Simulation summary

PBE+D3(BJ) predicts that marcasite-type iron diselenide (space group Pnnm) has a formation enthalpy of -0.45 eV/atom. Measurements on it find a formation enthalpy of -108.7 kJ/mol (powder, 298.15 K, assessed thermochemical data).

DFT-r2SCAN gives In2SrSi2 (space group I4/mmm) (at the lattice parameters of SrAg2Si2) a mean density of states in a window of roughly ±0.2 eV centred on EF of 0.460 states/eV per atom.

PBE+D3 predicts that InAuF4 (space group Cmmm) has a computed energy gap of 0.00 eV.

PET-OMAD-S (machine-learned potential) gives Zn5Se2Te3 (space group C2/m) (remark: without LO-TO splitting) a highest optical phonon frequency at Γ of 162 cm⁻¹.

SCAN gives InTi2C MAX phase a mean density of states in a window of roughly ±0.2 eV centred on EF of 0.287 states/eV per atom.

MACE-MPA-0 (machine-learned potential) predicts that CuFeY (space group Imma) has a formation enthalpy of -0.05 eV/atom.

PBEsol+D3+SOC gives a sheet of InSbTe3 (in-plane εxx = εyy = +1.5%) (remark: doubtful) an ionization potential (IP) of 4.88 eV.

DFT-PBE gives Ge2SiC (space group R3m) (at 4 GPa) (remark: doubtful) a unit cell dimension c of 18.55 angstrom.

HSE06@PBE gives Al2YLaO6 (space group I-42m) (biaxially strained by -0.5% in the (001) plane) a computed minimum direct band gap of 5.381 eV.

DFT (LDA) gives Ge2Si (space group Pmn2_1) (ε_[001] = -4.5%, uniaxial) (remark: doubtful) a strain energy of 13.47 meV atom⁻¹.

DFT-PBEsol gives Co3TlN (space group Pm-3m) (spins alternating (111) planes) a mean density of states in a window of roughly ±0.4 eV centred on EF of 1.099 states/eV per atom, a largest atomic spin magnetic moment of 0.551 μ_B and a total energy with respect to the ferromagnetically initialised solution of 35.63 meV per Co atom.

DFT-r2SCAN gives GaTh (space group Pnma) (ε_[001] = +0.75%, uniaxial) a mean density of states in a window of roughly ±0.4 eV centred on EF of 0.825 states/eV per atom, a strain energy of 0.474 meV atom⁻¹ and a uniaxial stress (tension positive) of 0.878 GPa.

r2SCAN+D3(BJ) gives cubic perovskite cesium lead trichloride a computed minimum direct band gap of 2.531 eV.

GW (G0W0@PBE) gives lead zirconate titanate 50/50 (space group P4mm) a computed minimum direct band gap of 3.580 eV.

DFT-PBE predicts that wurtzite indium(III) antimonide (space group P6_3mc) (biaxially strained by +0.8% in the (0001) plane) has an εzz (z normal to the (0001) plane) of -0.371 %.

Stillinger-Weber (force field) predicts that Hg4Zn2S3Te3 (space group P3m1) (remark: without LO-TO splitting) has a highest optical phonon frequency at Γ of 431 cm⁻¹.